Calculated properties

Formula, Symmetry, System, Theory, Remark, Result, lab value
monoclinic Ag4CuNiSn2, Pm, under biaxial strain of -2.4% in the (010) plane, DFT (PBEsol), -, volume per atom 16.1 Å^3/atom, -
monoclinic LiAg3Cl4, C2/m, -, PBE+D3(BJ), -, theoretical min. direct gap 1.491 eV, -
trigonal ordered In0.5Ga0.5P, P3m1, -, GFN1-xTB (tight binding), -, bulk modulus K 71 GPa, -
monoclinic MgCaCl2Br2, Cm, -, PBE+D3(BJ), -, theoretical Eg 4.48 eV, -
Al4P2AsSb, Pmm2, -3% biaxial strain in the (010) plane, GFN1-xTB (tight binding), -, volume per atom 21.4 Å^3/atom, -
cubic KYHf2O6, Fm-3m, -, DFT (PBE), -, "Poisson's ratio (Voigt–Reuss–Hill average) 0.269; longitudinal wave velocity of the polycrystalline aggregate 6.427 km/s; speed of sound (shear waves, polycrystal) 3.616 km/s; θD from the mean sound velocity 497.4 K", -
rock-salt ScN, Fm-3m, -, WC, -, "Poisson's ratio (Voigt–Reuss–Hill average) 0.188; longitudinal wave velocity of the polycrystalline aggregate 9.986 km/s; speed of sound (shear waves, polycrystal) 6.190 km/s; θD from the mean sound velocity 908.3 K", Debye temperature 721 K
trigonal Pb3SSeTe, P3m1, -, DFT (r2SCAN), -, bulk modulus K 50 GPa, -
hexagonal MoReS4, P-6m2, -, DFT (r2SCAN), -, average DOS within approximately ±0.2 eV of the Fermi level 0.563 states/eV per atom, -
zinc blende BeSe, -, uniaxial strain ∥ [110]: +2%, DFT (PBEsol), -, E_strain 2.707 meV/atom; uniaxial stress σ (positive in tension) 2.587 GPa, -
trigonal PtS2, P-3m1, under biaxial strain of -1.6% in the (0001) plane, PBE+D3(BJ), -, E_strain 6.640 meV/atom; half-trace of the in-plane stress tensor (compression negative) -3.853 GPa, -
TiTaN, Cmmm, -, DFT (PBE), -, volume per atom 13.0 Å^3/atom, -
hexagonal Ti3AlC2, P63/mmc, under biaxial strain of -2% in the (0001) plane, PET-OMAD-S (machine-learned potential), -, volume per atom 12.1 Å^3/atom, -
NbSe2, -, "free-standing 2D crystal, +1.5% in-plane biaxial strain", MACE-MPA-0 (machine-learned potential), -, E_strain 4.503 meV/atom; mean in-plane stress (σxx + σyy)/2 (negative in compression) 1.360 N/m, -
Sb2SeTe2, -, "sheet, -1.5% uniaxial strain along a shortest lattice vector", DFT (PBEsol), doubtful, electron affinity 4.08 eV, -
Na5LiS6, Amm2, -, DFT-LDA, -, direction-averaged hole mass mh (harmonic mean) 0.972 m₀, -
monoclinic Ta2WCN2, Pm, "+2.4% biaxial strain parallel to (010), zero out-of-plane strain", DFT-LDA, -, theoretical Eg 0.00 eV, -
B1 AgF, -, -, PBE+D3, doubtful, average DOS within approximately ±0.2 eV of the Fermi level 0.163 states/eV per atom, -
tetragonal LaTiO2Te, P4/mmm, -, DFT (PBE), doubtful, maximum local spin moment 0.119 μB, -
CrPSe4, -, "free-standing 2D crystal, +6% in-plane biaxial strain", hybrid DFT (HSE06), -, theoretical Eg 1.35 eV, -
HfZr3S8, P-4m2, -, GFN1-xTB (tight binding), -, volume per atom 21.0 Å^3/atom, -
MgZnO2, P3m1, -, DFT (PBE), -, static dielectric constant 7.9, -
rhombohedral ordered CdS0.75Se0.25, R-3m, -, DFT (PBEsol), -, volume per atom 20.3 Å^3/atom, -
monoclinic ordered GeS0.5Se0.25Te0.25, Pm, uniaxial strain ∥ [100]: +2%, rev-vdW-DF2, -, a-axis lattice constant 4.541 Å; b lattice parameter 3.839 Å; cell parameter along the c axis 10.95 Å; density 4.880 g/cm3; mean nearest-neighbor separation 2.503 Å; shortest Se–X distance (X in the first shell) 2.595 Å, -
2H-GaAs, -, -, GFN1-xTB (tight binding), -, volume per atom 24.1 Å^3/atom, GaAs (F-43m): volume 22.59 Å³/atom (diffraction)
tetragonal ordered Ba0.5Sr0.5ZrO3, P4/mmm, -, revPBE, doubtful: it includes the strain energy of another functional's geometry, total-energy difference E − E_I-42m 3.61 meV/atom, -
Mn2PCl, P3m1, spins alternating (0001) planes, DFT (PBEsol), -, average DOS within approximately ±0.2 eV of the Fermi level 0.843 states/eV per atom; mean Fermi velocity ⟨vF⟩ 1.508 10⁵ m/s; spin polarization near the Fermi level 8.48 %; maximum local spin moment 3.329 μB; energy relative to the FM-initialized state -4.77 meV per Mn atom, -
tetragonal Ba3HfSn2O9, P4/mmm, -, MACE-MPA-0 (machine-learned potential), -, volume per atom 14.7 Å^3/atom, -
hexagonal La3AgSiS7, P63, uniaxial strain ∥ [0001]: -0.75%, PET-OMat-S (machine-learned potential), -, volume per atom 23.1 Å^3/atom, "unstrained La3AgSiS7 (P63): volume 22.67 Å³/atom (293 K, diffraction)"
Sc2Al3BN6, P3m1, -, revPBE, -, theoretical Eg 2.53 eV, -
4H-SiC, -, -, DFT (PBE), -, electron effective mass m* 0.36 m₀, "electron mass 0.36 m_e (4H, 300 K)"
monoclinic HfO2, -, under biaxial strain of -2% in the (001) plane, DFT (PBE), -, theoretical Eg 4.27 eV, unstrained HfO2 (P21/c): band gap 5.9 eV